Simulation summary

When TiWO₅ (space group Amm2) ((001) in-plane biaxial strain of -2.4%) is calculated with DFT-r2SCAN, the maximum first-shell bond length around oxygen is 2.070 Å and the strain perpendicular to the (001) plane is 2.085 %.
We ran PET-OMat-S (machine-learned potential) on Mn₂CoNi₅ (space group Pmmm) and found that its Hill shear modulus is 87.33 GPa, its VRH Young's modulus is 223.5 GPa, its Hill-averaged Poisson ratio is 0.280, its longitudinal wave velocity of the polycrystalline aggregate is 5.779 km s⁻¹, its vt (polycrystal) is 3.196 km s⁻¹ and its Debye temperature ΘD from the average sound velocity is 473.5 K.
When GaAl₃O₆ (space group R3) is calculated with mBJ, the calculated band-gap energy is 6.4 eV. As measured, GaAl3O6 (alloy, R-3c) has a band gap of 7.88 eV (film, XPS energy-loss onset).
We ran DFT (LDA) on strontium chloride (space group Pnnm) and found that its calculated band-gap energy is 5.0 eV. In experiments on SrCl2 (Fm-3m), the band gap is 7.5 eV (Cl K and L2).
We ran DFT-PBE on Cs₂TeSe₂ (space group Cmc2₁) (uniaxial strain ∥ [010]: -0.8%) and found that its cell length a is 8.224 Å, its b is 11.78 Å, its lattice parameter c is 8.476 Å, its ρ is 4.459 g cm⁻³, its mean nearest-neighbour distance is 3.029 Å and its shortest Cs–neighbor distance in the first coordination shell is 3.667 Å.
When LiAlPF (space group P6₃mc) is calculated with DFT-PBEsol, the effective mass of electrons is 0.14 mₑ.
We ran rSCAN on L10 FeNi (space group P4/mmm) (+2% biaxial strain in the (001) plane) and found that its calculated band-gap energy is 0.0 eV.
We ran revTPSS on VPd₃Ni₂SiGe₂ (space group Pm) and found that its magnetization M is 0.2 μB per atom.